SnY₂N (R-3m, #166) by DFT (r2SCAN) (remark: doubtful) => Drude plasma energy (along c) 2.168 eV, resistivity times mean free path, ρλ (along c) 58.64 10⁻¹⁶ Ω m²
Pb3Ge5 (Pmm2), on the lattice of Sn3Ge5 by SCAN => theoretical band gap 0.00 eV
CuAu-I ordered InGaAs2 (P-4m2), +3% uniaxial strain along [001] by DFT (r2SCAN) => theoretical smallest direct gap 0.146 eV; vs measured: Ga0.5In0.5As (alloy, F-43m): band gap 0.72 eV (polycrystal, 300 K, direct, n = 5e16 to 2.5e18 cm-3, photoconductivity)
AlAuScLi (F-43m, #216) by mBEEF => hole mass (harmonic mean over directions) 0.387 m_e
IrRhSrGe₂ (I-4m2, #119) by WC => density of states within about 0.2 eV of the Fermi level 0.288 states/eV per atom
SnZn₃S₂Se₂ (Cmmm, #65) by r²SCAN+SOC => formation energy -0.49 eV/atom
ThCs₂Br₅I (I4mm, #107), under uniaxial strain of -1.6% in the [100] direction by PET-MAD-S 1.6 (machine-learned potential) (remark: without LO-TO splitting) => highest zone-center phonon frequency 182 cm-1
Zn₂MgSeTe₂ (P3m1, #156), under uniaxial strain of +1.2% in the [0001] direction by revTPSS => energy relative to the unstrained cell 0.524 meV/atom, uniaxial stress, positive in tension 0.852 GPa
BiGaMg₂O₆ (R3, #146) by QSGW => theoretical band gap 3.89 eV
InPO₄ (I4₁/amd, #141) by DFT (LDA) (remark: without LO-TO splitting) => highest zone-center phonon frequency 1063 cm-1
Pb₃PO₄F₃ (P1, #1) by SevenNet-0 (machine-learned potential) => bulk modulus 17 GPa
Ge₃Si₂C (P3m1, #156) by DFT (r2SCAN) => density of states within about 0.2 eV of the Fermi level 0.061 states/eV per atom
SnCdSr (P6₃mc, #186) by rMS-RPBEl => density of states within about 0.2 eV of the Fermi level 0.102 states/eV per atom
Sn₂Rh (I4/mcm, #140) by HSE12s => lowest optical phonon at the zone centre (negative if imaginary) 97.35 cm⁻¹
TiIn₂CaO₆ (R3, #146) by MS-PBEl => formation energy -2.25 eV/atom
Al₄Ga₃Ca (P4/mmm, #123), in the unit cell of SrGa₃Al₄ by HSE12 => density of states within about 0.2 eV of the Fermi level 0.210 states/eV per atom
CsRb2NbSe3Te (Cm), +3% uniaxial strain along [010] by DFT (PBEsol) => volume 38.2 Å³/atom
ZnMg₅Se₂Te₄ (P3m1, #156) by hybrid DFT (HSE06) => volume 30.4 Å³/atom
Pd₃CoFe₂ (P2/m, #10) by r²SCAN+rVV10 => formation energy -0.08 eV/atom
BaPdBi2 (Cmcm) by vdW-DF-cx => volume 30.2 Å³/atom
B₂NP (R3m, #160), (0001) in-plane biaxial strain of -0.75% by SevenNet-l3i5 (machine-learned potential) (remark: without LO-TO splitting) => highest zone-center phonon frequency 1037 cm-1
W₃Nb (Immm, #71), 2 GPa by DFT (r2SCAN) (remark: without LO-TO splitting) => highest zone-center phonon frequency 267 cm-1
AuPtAg₂Ba (I4mm, #107), in the unit cell of BaMg₂PtAu by DFT (r2SCAN) => phonon-limited resistivity at 300 K 16.7 μΩ cm
ZnLiAsO₄ (I-4, #82) by DFT (r2SCAN) => formation energy -1.74 eV/atom
Mo₄Ta₃ (R3m, #160) by DFT (PBEsol) => phonon-limited resistivity at 300 K 5.8 μΩ cm
WNb (Fd-3m, #227), under uniaxial strain of -1% in the [001] direction by DFT (r2SCAN) => density of states within about 0.2 eV of the Fermi level 0.637 states/eV per atom, mean Fermi velocity 7.369 10⁵ m/s, energy relative to the unstrained cell 1.525 meV/atom, uniaxial stress, positive in tension -2.935 GPa
InMgNO (Pmc2₁, #26) by HISS+SOC => theoretical band gap 2.60 eV
GeSiO₄ (Cmmm, #65), +3% [001]/[100] shear strain by PET-OMat-S+D3(BJ) (machine-learned potential) => mean lattice thermal conductivity at 300 K 47.53 W/(m K), mean lattice thermal conductivity at 300 K with a single isotope of each element 49.71 W/(m K)
GaAl5As5Sb (P3m1) by PET-OMat-S (machine-learned potential) => elastic constant C44 33.41 GPa, Poisson's ratio (Hill average) 0.250, Vickers hardness (empirical estimate) 5.604 GPa, longitudinal speed of sound in a polycrystal 5.316 km/s, transverse speed of sound in a polycrystal 3.070 km/s, elastic Debye temperature 348.7 K
alpha-CF4 (C2/c), at 4 GPa by r²SCAN+D4 => volume 10.1 Å³/atom; vs measured: CF4 (C2/c) at ambient pressure: volume 13.28 Å³/atom (diffraction)
AlPS2Se2 (P1) by DFT (r2SCAN) => density 3.118 g/cm³, mean distance to the nearest neighbour 2.148 Å, lattice constant a 5.769 Å, lattice constant b 5.779 Å, lattice constant c 5.953 Å, mean distance from the Al site to its 4 nearest neighbours 2.343 Å
ScPtAgIn (F-43m) by DFT (PBEsol) (remark: doubtful: two programs disagree under PBEsol) => electron-phonon coupling constant λ 0.518